Calculated properties

zirconium(IV) oxide (P42/mnm, tetragonal), constrained to the TiO2 lattice by DFT (PBEsol) -> mean distance to the nearest neighbour 1.945 Å, mean distance from the Zr site to its 6 nearest neighbours 1.959 Å
Pt6AgIn (P4/mmm, tetragonal), (110) biaxial strain, ε = -2% by MACE-MPA-0 (machine-learned potential) -> volume 16.0 Å³/atom
SnWTe4 (P-6m2, hexagonal), (0001) biaxial strain, ε = -3% by rev-vdW-DF2 -> strain normal to the (0001) plane 1.951 %
In2GeSiO7 (Cm, monoclinic) by DFT (PBE) (remark: doubtful) -> hole mass (harmonic mean over directions) 1.740 m_e
GaAlN2 (P4/mmm, tetragonal), (001) biaxial strain, ε = +0.8% by SCAN -> volume 9.0 Å³/atom
cubic aluminium trifluoride, starting from the Pm-3m structure by PET-OMat-S (machine-learned potential) -> volume 12.0 Å³/atom; vs experiment: AlF3 (R-3c): volume = 10.90 Å³/atom (diffraction)
HfSiO4 (Cmmm) by CHGNet 0.3.0 (machine-learned potential) -> volume 10.3 Å³/atom; vs experiment: HfSiO4 (I41/amd): volume = 10.73 Å³/atom (diffraction)
Sc5Co4Si6 (Immm) by DFT (PBE) -> lattice constant a 3.903 Å, lattice constant b 9.008 Å, lattice constant c 13.09 Å
FeLa2BiO6 (R-3, rhombohedral), under uniaxial strain of -1.6% in the [1-100] direction by DFT (PBEsol) -> volume 14.2 Å³/atom
CdMnS2 (Cm, monoclinic), under uniaxial strain of +2.4% in the [100] direction by DFT (PBEsol) -> longest distance from Cd to its first shell of neighbours 2.545 Å, mean transverse strain -0.904 %
rock-salt hafnium(III) nitride (Fm-3m, cubic) by rev-vdW-DF2 -> volume 11.5 Å³/atom; vs experiment: volume = 11.53 Å³/atom (diffraction)
lutetium(III) fluoride (P-3c1, trigonal) by PBE+D3 (remark: doubtful) -> hole mass (harmonic mean over directions) 3.088 m_e
Cs2Tl2Br3F3 (R3m, rhombohedral) by DFT-LDA -> volume 27.0 Å³/atom
boron nitride (F-43m, cubic) by GFN1-xTB (tight binding) -> longitudinal speed of sound in a polycrystal 15.76 km/s, transverse speed of sound in a polycrystal 10.13 km/s, elastic Debye temperature 1835 K; vs experiment: longitudinal speed of sound = 16420 m/s (zincblende, orientational average, from measured elastic moduli), transverse speed of sound = 11200 m/s (zinc blende, orientational average, inelastic X-ray scattering), Debye temperature = 1730 K (cubic, zinc blende)
NaLiTaNbO6 (R3, rhombohedral), under uniaxial strain of +1.2% in the [0001] direction by DFT (PBE) -> energy relative to the unstrained cell 0.010 meV/atom, uniaxial stress, positive in tension 0.367 GPa
Hg4SSeTe2 (P2/m, monoclinic) by MACE-MPA-0 (machine-learned potential) -> bulk modulus 52 GPa